When ZrTiSiGe in Pmmm is calculated with PBEsol, the ΔEf is -0.56 eV per atom.

When hcp palladium (under 4.5 GPa pressure) is calculated with r2SCAN (remark: doubtful), the density is 12.01 g/cm^3. When Pd (Fm-3m) at ambient pressure is measured, the density is 12 g/cm³ (at STP).

When trigonal In2GaAlN4 in #156 (P3m1 ordering, 30% unlike pairs) is calculated with PBEsol, the average volume per atom is 13.2 Å^3/atom.

We ran rSCAN on AlBP2 in P-4m2 and found that its calculated lowest direct band-gap energy E_dir is 1.039 eV.

We ran PBE+D3(BJ) on orthorhombic germanium(II) fluoride in #62 (ε_biax = -0.75% in the (001) plane) and found that its elastic strain energy is 0.288 meV per atom and its avg. in-plane stress (+ = tension) is -0.328 GPa.

When AuAgTe4 in P2/c is calculated with PBE+D3, the average volume per atom is 27.9 Å^3/atom. Experimentally, AuAgTe4 (P2/c) has a volume of 27.81 Å³/atom (diffraction).

When BaSrTi2O6 in Fm-3m is calculated with SevenNet-0 (machine-learned potential), the average volume per atom is 12.7 Å^3/atom.

We ran PBE+U on EuIr2Ga3 in Cmcm and found that its ΔEf is -0.56 eV per atom.

We ran PBE on orthorhombic GaInAsSb in #25 (uniaxially strained by -1% along [010]) and found that its lattice constant a is 4.362 Å, its cell length b is 4.355 Å, its c lattice constant is 6.256 Å, its density is 5.328 g/cm^3, its average distance from each atom to its closest neighbor is 2.622 Å and its shortest bond length from Ga to its first coordination sphere is 2.568 Å.

We ran LDA on orthorhombic chromium monoboride (remark: without LO-TO splitting) and found that its highest optical phonon frequency at Γ is 853 cm-1.

We ran PET-OMat-S (machine-learned potential) on rhombohedral ordered Nb0.75Ta0.25C in #166 and found that its bulk modulus is 292 GPa.

We ran PBE on tetragonal PbSi2 in #119 (same cell size and shape as SnSi2) (remark: without LO-TO splitting) and found that its highest optical phonon frequency at Γ is 433 cm-1.

When L12 Ni3Mn in #221 is calculated with PBEsol, the single-crystal elastic constant C44 is 151.8 GPa and the largest atomic spin magnetic moment is 2.994 μ_B. Experimentally, Ni3Mn (Pm-3m) has an ordered moment of 3.5 μB (for Mn, roughly).

When hexagonal Cr4GaSiC2 in #187 is calculated with LDA, the ΔEf is -0.22 eV per atom.

We ran PBE on orthorhombic Ti2N2O in #36 (uniaxial strain ∥ [100]: -4.5%, transverse dimensions constant) and found that its calculated lowest direct band-gap energy E_dir is 2.252 eV.

We ran GW (G₀W₀@PBE) on gallium mononitride (uniaxially strained by +1.5% along [11-20]) and found that its calculated lowest direct band-gap energy E_dir is 2.949 eV. In experiments on unstrained GaN (wurtzite, P63mc), the band gap is 3.4 eV (optical).

When cubic AgCuNiIn in #216 is calculated with PET-OMat-S (machine-learned potential) (remark: without LO-TO splitting), the highest optical phonon frequency at Γ is 179 cm-1.

We ran r2SCAN+rVV10 on orthorhombic Mg4SSeTe2 in #39 (remark: doubtful: it includes the strain energy of another functional's geometry) and found that its ΔEf is -1.28 eV per atom.

We ran PET-MAD-S 1.6 (machine-learned potential) on cubic Y3ScCu4 in #229 and found that its average volume per atom is 19.9 Å^3/atom.

When orthorhombic Pb2LaNbO6 in #25 is calculated with LDA, the calculated lowest direct band-gap energy E_dir is 1.913 eV.

We ran HSE06@PBE on hexagonal pentafluorophosphorane in #194 and found that its calculated band gap is 10.09 eV.

We ran PBE on hcp copper and found that its DOS near EF (about ±0.2 eV) is 0.322 states/eV per atom and its average band velocity magnitude at EF is 10.07 10⁵ m/s.

We ran PET-OMat-S (machine-learned potential) on Pt2Bi3 in P63/mmc and found that its ΔEf is -0.23 eV per atom.

We ran PBE on rhombohedral KLiTa2O6 in #146 (ε_biax = +0.75% in the (0001) plane) and found that its calculated band gap is 2.84 eV.